First-principles data

formula; space group; case; theory; result; measured
double perovskite Sr2CaMoO6; -; -; hybrid DFT (HSE06); calculated energy gap 3.78 eV; optical gap = 2.7 eV (at room temperature, from the onset of optical absorption)
orthorhombic ScCoSi2; Cmcm; -; DFT (r2SCAN); "mass density 4.51 g/cc; energy relative to competing phases 70 meV atom⁻¹; E_coh 5.18 eV atom⁻¹; electronic DOS g(E_F) 0.45 per eV per atom"; -
monoclinic CoRuP2; P2_1/m; (101) facet, treated as non-magnetic; DFT (r2SCAN); vacuum work function 5.32 eV; -
monoclinic CsGa3Th3Te3; C2/m; -; r2SCAN+rVV10; formation energy per atom -1.13 eV atom⁻¹; -
orthorhombic Ta2Ru8Al7Si; Amm2; (001) facet; the study of adsorption in HSE06+D4 (starting from r2SCAN's structures); "H adsorption energy (HSE06+D4) -0.99 eV; CO adsorption energy (HSE06+D4) -1.40 eV; difference in adsorption energies (H minus CO) at the HSE06-D4 level 0.41 eV"; -
rhombohedral Hf2Zr7TlC8Sb; R3m; (0001) facet; DFT (r2SCAN); surface energy per unit area 0.15 J/m^2; -
hexagonal Y2Mg2Si2Te; P6_3/mmc; -; r2SCAN+rVV10; "mass density 3.93 g/cc; energy relative to competing phases 20 meV atom⁻¹; E_coh 4.34 eV atom⁻¹"; -
tetragonal HfO2; P4_2/nmc; -; hybrid DFT (HSE06); "calculated minimum direct band gap 6.42 eV; mass density 10.54 g/cc; energy relative to competing phases 50 meV atom⁻¹"; "HfO2 (monoclinic, P21/c): smallest direct gap = 5.61 eV (powder, 300 K, diffuse reflectance); HfO2 (phase not stated): density = 10.108 g/cm³ (X-ray diffraction)"
tetragonal TaVO5; P4/n; -; DFT (r2SCAN); bulk modulus B 53 GPa; -
PbBi5O7(NO3)4F; P1; (001) surface; r2SCAN+rVV10; "semilocal IP 8.34 eV; E_vac − E_CBM (semilocal DFT) 6.68 eV"; -
tetragonal LiGaO2; I4_1/amd; -; r2SCAN+rVV10; "mass density 5.28 g/cc; energy relative to competing phases 39 meV atom⁻¹; E_coh 4.80 eV atom⁻¹"; LiGaO2 (orthorhombic, class 2mm, Pna21): density = 4.19 g/cm³
trigonal BaCu2SnSe4; P3_121; -; r2SCAN+rVV10; total magnetic moment per atom 0.00 μ_B/atom; -